| Crystal | Symmetry | System | Method | Remark | Calculated energy gap [eV] | expt. |
|---|---|---|---|---|---|---|
| YTiAl2O6 | No. 121 | fixed YLuAl2O6 cell | PBEsol0 | - | 3.2 | - |
| CaCdAsI | Pmm2 | - | HSE06@PBE | - | 1.7 | - |
| In4As3Sb | No. 38 | ε_biax = -3% in the (001) plane | PBEsol+D3 | - | 0.0 | - |
| TlSe-type TlInSe2 | - | - | DFT-LDA | - | 0.2 | band gap 1.22 eV (single crystal, 300 K, indirect) |
| GeBiSbTe4 | - | 2D form, uniaxial ε = +3% along the shortest lattice translation | GGA-PBE | - | 0.7 | - |
| PbSiO4 | No. 65 | - | HSE | - | 1.8 | - |
| SnO2 | P3221 | - | PBE+D3(BJ) | - | 1.4 | SnO2 (P42/mnm): band gap 3.5 eV (n-type electrode) |
| Mo2S3Se | - | 2D form | HSE06@PBE | - | 2.3 | - |
| In3GaP4 | Amm2 | at 6 GPa | PW91 | - | 0.8 | In0.75Ga0.25P (P63mc): band gap 1.6 eV (nanostructure, 10 K, photoluminescence assigned to band-to-band emission) |
| NiAl | P4/nmm | - | r²SCAN | - | 0.0 | NiAl (CsCl structure, Pm-3m): band gap 0 eV (metallic, no gap) |
| ZrSe2 | - | 2D form | r²SCAN | - | 0.7 | - |
| ScAlN2 | No. 156 | [11-20] axis strained uniaxially by -3.6% | HSEsol | - | 4.4 | - |
| CdZnSSe | No. 160 | - | DFT-LDA | - | 1.1 | Cd0.5Zn0.5S0.5Se0.5 (wurtzite, P63mc): band gap 2.43 eV (film, 300 K, optical transmission) |
| ZrNbC2 | Pmmn | - | GGA-PBEsol | - | 0.0 | - |
| IrRuNi6Si8 | No. 6 | - | GGA-PBEsol | - | 0.0 | - |
| Zr2Br3Cl5 | P1 | - | HSE | - | 4.2 | - |
| In2SeS | Pmn21 | - | HSE | - | 1.8 | - |
| PbMgS2 | No. 156 | - | r²SCAN | - | 1.4 | - |
| SnGeSi2O8 | No. 47 | +3% equibiaxial strain in (001), other strain components zero | GGA-PBEsol | - | 1.3 | - |
| HfZrO4 | No. 115 | [001] axis strained uniaxially by -1% | GW (G₀W₀@PBE) | - | 5.7 | - |
| alpha-Si3N4 | P31c | +4.5% shear strain between [1-100] and [0001] | BLYP | - | 4.7 | unstrained Si3N4 (P31c): optical gap 5.6 eV (powder, diffuse reflectance edge) |
| Ga4PAs3 | No. 6 | - | HSE06@PBE | - | 1.5 | Ga4PAs3 (alloy, F-43m): band gap 1.72 eV (film, photoluminescence) |
| Sn5Se4Te | C2/m | at 0.5 GPa | DFT-LDA | - | 0.0 | SnSe0.8Te0.2 (alloy, Pnma) at ambient pressure: optical gap 0.6 eV (298 K, Te content approximately 20%, near solubility limit) |
| HfSiC2 | No. 156 | - | GW (G₀W₀@PBE) | - | 1.6 | - |
| TlBi2 | No. 191 | - | revTPSS | - | 0.0 | band gap 0 eV (a metal, no gap) |
| BaFe2PbO6 | No. 123 | ε_biax = -0.8% in the (001) plane | GGA-PBE | - | 0.0 | - |
| Pt2Pd2GeSi | No. 47 | - | SCAN | - | 0.0 | - |
| monoclinic ZnWO4 | - | [100] axis strained uniaxially by -0.75% | HSE06@PBE | - | 4.8 | - |
| Ag4Sb4Se7S | No. 160 | - | GGA-PBE | - | 0.0 | - |
| Ca6Bi3Br2Cl | No. 157 | - | revPBE | - | 1.3 | - |
| Mn2PdZn | No. 123 | +2.4% equibiaxial strain in (001), other strain components zero | GGA-PBEsol | not the ground state | 0.0 | - |
| GaNbO4 | No. 115 | - | GW (G₀W₀@PBEsol) | - | 3.7 | - |